Calculated properties

r2SCAN predicts that a neutral Si monovacancy (next to 1 Ge, 1 Mo, 4 Si and 4 W) in W2MoGeSi5 (Cm, monoclinic) (27-site supercell, all Δμ = 0 relative to the elemental phases) has a defect formation energy of 2.70 eV. PBEsol gives TiSnGeSiO8 (P1, triclinic) a volume of 18.7 Å³ per atom. optB88-vdW gives a freestanding sheet of tantalum diselenide (P6_3/mmc, hexagonal) (number of layers: 2) a work function of 5.56 eV. Experiment gives TaSe2 (P63/mmc) a work function of 5.5 eV (film, 4 layers, in-situ ultraviolet photoemission). PBE+D3(BJ) predicts that TaWMo2S5Se3 (Pm, monoclinic) has an energy of mixing from W2Mo2S5Se3 and Ta2Mo2S5Se3 in the Pm structure of 4.367 meV/atom. PBEsol gives Hg substituting for Ag in AgTa2Sb3 (P-4m2) (1 in 4) a density of states within about 0.4 eV of the Fermi level of 0.447 states/eV per atom. PBE gives ordered AlAs0.25P0.75 (P-43m, cubic) a density of 2.663 g/cm³, a mean distance to the nearest neighbour of 2.401 Å, a lattice constant a of 5.560 Å, a mean distance from As to its 4 nearest neighbours of 2.451 Å and a mean distance from P to its 4 nearest neighbours of 2.394 Å. LDA gives the (001) surface of orthorhombic NiGe (Pnma) (5.8 Å film) (remark: doubtful: it includes the strain energy of another functional's geometry) a surface energy of 1.74 J/m². PBE0@PBE gives CdBiO2Cl (P2_1/m, monoclinic) a theoretical band gap of 4.74 eV. PBE+SOC predicts that a (100)-oriented surface of germanium telluride (Pnma, orthorhombic) (6.0 Å thick) (remark: doubtful: it includes the strain energy of another functional's geometry) has a surface energy of 0.12 J/m². PBE gives body-centered cubic tantalum a lattice constant a of 3.321 Å, a density of 16.40 g/cm³, a mean distance to the nearest neighbour of 2.876 Å and a shortest distance between two atoms of 2.876 Å. When it is measured, a = 3.296 Å (polycrystal, 298 K) and the density is 16600 kg/m³ (at STP). r2SCAN predicts that a (001)-oriented surface of TaAg (P4/nmm, tetragonal) (18.1 Å thick) has a mean distance to the nearest neighbour of 2.796 Å, a distance between the film's outermost nuclei of 16.64 Å and a shortest distance between two atoms of 2.778 Å. MACE-MPA-0 (machine-learned potential) predicts that Ga4AlSb3As2 (Imm2, orthorhombic) has a shear modulus (Hill average) of 27.10 GPa, a Young's modulus (Hill average) of 69.08 GPa, a highest zone-centre vibration of the computed cell of 306.0 cm⁻¹, an energy of mixing from Ga4AlSb5 and Ga4AlAs5 in the Imm2 structure of 21.72 meV/atom, a Poisson's ratio (Hill average) of 0.275 and a Vickers hardness (empirical estimate) of 4.092 GPa. LAK predicts that the (100) surface of MgSiO3 (C2/m) (18.8 Å film) has an electron affinity of 2.87 eV. PBEsol gives ordered Hf0.75Zr0.25O2 (P1, triclinic) a hole mass (harmonic mean over directions) of 1.905 m_e and an energy of mixing from HfO2 and ZrO2 in the Pca21 structure of 0.376 meV/atom. r2SCAN predicts that a (001)-oriented surface of trogtalite (cobalt diselenide) (5.8 Å thick) has an electron affinity of 4.75 eV. PBE gives a neutral As monovacancy in ordered AlAs0.5P0.5 (P-4m2, tetragonal) (simulation box of 32 atoms) a net spin moment of the cell of 0.926 μB and a largest spin moment on one atom of 0.040 μB.